Formula, Space group, System, Method, Remark, Result, measured
rock-salt InSb, -, at 1 GPa, GGA-PBEsol, -, average DOS within approximately ±0.2 eV of the Fermi level 0.607 states/eV per atom; average electron speed at the Fermi level 10.23 10⁵ m/s, -
orthorhombic MoP2, #36, -0.8% equibiaxial strain in (001), GGA-PBEsol, -, average DOS within approximately ±0.2 eV of the Fermi level 0.159 states/eV per atom; energy relative to the unstrained structure 2.218 meV/atom; mean in-plane normal stress in the tension-positive convention -3.173 GPa, -
monoclinic Ti4Si3Ge, #10, uniaxial strain ε = +4.5% along [100], GGA-PBEsol, -, average DOS within approximately ±0.2 eV of the Fermi level 0.571 states/eV per atom; σ_uniaxial (tensile > 0) 4.772 GPa, -
tetragonal LaMn2GeSi, #107, +1% equibiaxial strain in (001), AM05, -, average DOS within approximately ±0.2 eV of the Fermi level 0.636 states/eV per atom; spin polarisation of the electronic states near the Fermi level -15.76 %; largest local spin magnetic moment μ_spin 1.837 μB, -
tetragonal Zr2IrNi3Si4, #115, +1% equibiaxial strain in (001), TPSS, -, average DOS within approximately ±0.2 eV of the Fermi level 0.391 states/eV per atom, -
orthorhombic In2Te, #63, -, HLE17, -, average DOS within approximately ±0.2 eV of the Fermi level 0.354 states/eV per atom, -
ZrAl3-type Pd3In, -, uniaxial strain ε = +0.5% along [001], WC, "doubtful: the average over energy may be far from the value at the Fermi level itself, and can even change the other way", average DOS within approximately ±0.2 eV of the Fermi level 0.443 states/eV per atom, -
monoclinic CrPd2Ag6, #12, -, vdW-DF-C09, -, average DOS within approximately ±0.2 eV of the Fermi level 0.421 states/eV per atom; spin polarisation of the electronic states near the Fermi level 25.30 %; largest local spin magnetic moment μ_spin 3.740 μB, -
orthorhombic MgReS4, #65, -, r²SCAN, -, average DOS within approximately ±0.2 eV of the Fermi level 0.351 states/eV per atom; spin polarisation of the electronic states near the Fermi level 36.15 %; largest local spin magnetic moment μ_spin 0.960 μB, -
Sc2MnCuC, P4/mmm, -, DFT-LDA, not the ground state, average DOS within approximately ±0.2 eV of the Fermi level 0.908 states/eV per atom; largest local spin magnetic moment μ_spin 0.000 μB; spin polarisation of the electronic states near the Fermi level -38.06 %, -
tetragonal Pb5Bi2OSe, #123, with the lattice vectors of Ba5Bi2OSe, GGA-PBEsol, -, average DOS within approximately ±0.2 eV of the Fermi level 0.230 states/eV per atom, -
U2N2S, P-3m1, -, r²SCAN, -, average DOS within approximately ±0.2 eV of the Fermi level 0.878 states/eV per atom; spin polarisation of the electronic states near the Fermi level 99.98 %; largest local spin magnetic moment μ_spin 1.583 μB, "ordered moment = 1.4 μB (for U, 4 K, neutron diffraction)"
hexagonal Hf2S, #194, -, r²SCAN+rVV10, doubtful, average DOS within approximately ±0.2 eV of the Fermi level 0.421 states/eV per atom, -
Ti2Co4AgIr, P4/mmm, -, optB86b-vdW, -, average DOS within approximately ±0.2 eV of the Fermi level 1.012 states/eV per atom, -
cubic Pd7Ge, #225, -, GGA-PBEsol, -, average DOS within approximately ±0.2 eV of the Fermi level 1.293 states/eV per atom, -
tetragonal Au5AgP, #123, -, WC, -, average DOS within approximately ±0.2 eV of the Fermi level 0.325 states/eV per atom, -
tetragonal La3AuN3, #123, -, HSE, -, average DOS within approximately ±0.2 eV of the Fermi level 0.222 states/eV per atom, -
trigonal RuTi2O6, #149, with the lattice vectors of TaTi2O6, r²SCAN, -, average DOS within approximately ±0.2 eV of the Fermi level 0.321 states/eV per atom; spin polarisation of the electronic states near the Fermi level -99.97 %; largest local spin magnetic moment μ_spin 1.400 μB, -
tetragonal Sc4ZrHg, #123, -, rev-vdW-DF2, -, average DOS within approximately ±0.2 eV of the Fermi level 1.525 states/eV per atom, -
tetragonal CaZn2As2, #129, -, DFT-LDA, doubtful, average DOS within approximately ±0.2 eV of the Fermi level 0.254 states/eV per atom, -
tetragonal TaTiCo2, #123, uniaxial strain ε = -4.5% along [001], rSCAN, -, average DOS within approximately ±0.2 eV of the Fermi level 1.120 states/eV per atom; average electron speed at the Fermi level 3.458 10⁵ m/s, -
hexagonal Al3O, #182, with the lattice vectors of Sc3O, SCAN, -, average DOS within approximately ±0.2 eV of the Fermi level 0.341 states/eV per atom, -
hexagonal WNb2S6, #187, at 1 GPa, LAK, -, average DOS within approximately ±0.2 eV of the Fermi level 0.573 states/eV per atom, -
La3Ni4Ga2, C2/m, "+1.6% biaxial strain in the (100) plane, other dimensions held", rMS-RPBEl, "doubtful: the average over energy may be far from the value at the Fermi level itself, and can even change the other way", average DOS within approximately ±0.2 eV of the Fermi level 0.787 states/eV per atom, -
hexagonal InPbSb, #186, -3% equibiaxial strain in (0001), r²SCAN+rVV10, -, average DOS within approximately ±0.2 eV of the Fermi level 0.370 states/eV per atom, -
tetragonal Mn3Co4Si, #139, -, DFT-LDA, -, average DOS within approximately ±0.2 eV of the Fermi level 0.632 states/eV per atom; spin polarisation of the electronic states near the Fermi level 75.93 %; largest local spin magnetic moment μ_spin 2.594 μB, -
rhombohedral PdCo3GeSi3, #146, at 20 GPa, optB88-vdW, -, average DOS within approximately ±0.2 eV of the Fermi level 0.415 states/eV per atom, -
SrCuSn, P63/mmc, -, r²SCAN, -, average DOS within approximately ±0.2 eV of the Fermi level 0.805 states/eV per atom, -
tetragonal Sc2FeIr2CoAl2, #115, -, r²SCAN, -, average DOS within approximately ±0.2 eV of the Fermi level 0.616 states/eV per atom; spin polarisation of the electronic states near the Fermi level -22.70 %; largest local spin magnetic moment μ_spin 2.390 μB, -
cubic Hf4BP3, #221, at 6 GPa, HSE, -, average DOS within approximately ±0.2 eV of the Fermi level 0.219 states/eV per atom, -
tetragonal TaV2Ge2, #127, uniaxial strain ε = -1% along [100], LDA (VWN), -, average DOS within approximately ±0.2 eV of the Fermi level 0.777 states/eV per atom, -
trigonal Ag8Li, #164, with the lattice vectors of Ag8Cu, HSE, -, average DOS within approximately ±0.2 eV of the Fermi level 0.232 states/eV per atom, -